Calculated properties

Crystal; Symmetry; System; Functional; Remark; Highest optical phonon frequency at Γ [1/cm]; experimental value
ordered In0.75Ga0.25Bi; #215; -; PBEsol; without LO-TO splitting; 165; -
WCu4Al3; #123; -; PBEsol; without LO-TO splitting; 293; -
NbAs; I41md; +3.6% shear strain between [100] and [001]; r²SCAN; without LO-TO splitting; 271; unstrained NbAs (body-centred tetragonal, non-centrosymmetric (C4v), I41md): highest zone-centre phonon = 275 cm⁻¹ (single crystal, 300 K, Raman spectroscopy)
VO; R-3m; -; LDA+SOC; without LO-TO splitting; 411; -
PdPbF6; R-3; -1% biaxial strain in the (0001) plane; HSE06; "doubtful: it relaxed to a cell whose proportions differ from the given one's by over 8%; without LO-TO splitting"; 577; -
Cd2OS; #156; at a pressure of 0.5 GPa; r²SCAN; without LO-TO splitting; 423; -
Tl2H2I3Br; #42; -0.5% biaxial strain parallel to (001); PBEsol; without LO-TO splitting; 1122; -
MgNi3Ag2; #164; with the lattice vectors of MgPd3Ag2; PET-OMat-S (machine-learned potential); without LO-TO splitting; 209; -